Simulation summary

At the GGA-PBEsol level, a thin (100)-oriented layer of V3C (thickness ≈ 8 Å) shows a lattice constant a of 2.782 Å, a b-axis length of 7.827 Å, an average nearest-neighbor distance of 1.971 Å and a distance between the outermost atomic planes of 6.555 Å.
According to r²SCAN, the (100) monoclinic Rb5Cl4I surface (C2/m) (d_slab = 6.8 Å) has an electron affinity χ of 1.30 eV.
According to HSE03, the (11-20) rhombohedral Pt3Ni surface (R-3m) (d_slab = 8.2 Å) (remark: doubtful: it includes the strain energy of another functional's geometry) has a surface energy of 2.14 J m⁻².
At the r2SCAN+rVV10+SOC level, a neutral Y-on-In antisite in Y4InSnC2 (P-6m2) (32-atom cell) shows a mean density of states in a window of roughly ±0.4 eV centred on EF of 0.420 states/eV per atom.
According to r²SCAN, hexagonal Zr3Pt2AuAl3 (P-62m) has a formation energy from the elements of -0.97 eV per atom.
According to GGA-PBEsol, the (100) monoclinic Cd5S2Se3 surface (C2) (d_slab = 14.2 Å) has a surface energy of 0.69 J m⁻².
At the DFT-LDA level, the (110) surface of MoReS2Te2 (Imm2) (5.0 Å film) shows a computed band gap of 0.00 eV.
At the HSE level, the (110) tetragonal Pt4Ag surface (I4/m) (d_slab = 13.3 Å) shows a mean density of states in a window of roughly ±0.2 eV centred on EF of 0.721 states/eV per atom.
According to RS-DDH, ErAl3B4O12 (R32) (remark: doubtful) has a computed largest eigenvalue gap in the neighborhood of the Fermi level of 6.581 eV and a computed E_gap (HOMO-LUMO) of 6.581 eV.
According to PET-OMAD-S (machine-learned potential), monoclinic Mg3Pb4Se7 (C2/m) (remark: without LO-TO splitting) has a highest-frequency Γ mode without LO–TO splitting of 252 1/cm.
According to optB88-vdW, the point defect Se_S× (site 3 of 4) in triclinic Cd8S4SeTe3 (P1) (32-site supercell, all Δμ = 0 relative to the elemental phases) (remark: doubtful: it includes the strain energy of another functional's geometry) has an energy of formation of 0.33 eV.
According to r²SCAN, a neutral Y vacancy (13-fold site) in Y8Ru (P-62m) (27-atom cell) has a mean density of states in a window of roughly ±0.4 eV centred on EF of 1.270 states/eV per atom.
At the GGA-PBEsol level, rhombohedral K2MgC2O6 (R-3m) shows a lattice constant a of 5.152 Å and a cell length c of 17.22 Å. Experiment gives it a = 5.154, c = 17.288 Å (single crystal, synchrotron single-crystal XRD).
At the B1WC level, the point defect Sn_Ge× (next to 1 Si and 3 Sn) in monoclinic Sn3GeSi2 (Cm) (cell size N_atoms = 36) shows a computed largest eigenvalue gap in the neighborhood of the Fermi level of 0.909 eV and a computed E_gap (HOMO-LUMO) of 0.909 eV.
According to r²SCAN, cubic La4Sn3 (I-43d) (remark: doubtful: the average over energy may be far from the value at the Fermi level itself, and can even change the other way) has a mean density of states in a window of roughly ±0.4 eV centred on EF of 0.506 states/eV per atom.
At the DSH level, the point defect Lu_Sc in delafossite ScCuO2 (R-3m) (on 1 of 7 sublattice sites) shows a computed largest eigenvalue gap in the neighborhood of the Fermi level of 4.559 eV and a computed E_gap (HOMO-LUMO) of 4.559 eV. In the lab, undoped ScCuO2 (3-layer polytype, R-3m) shows an optical gap of 3.88 eV (powder, UV-vis absorption spectra).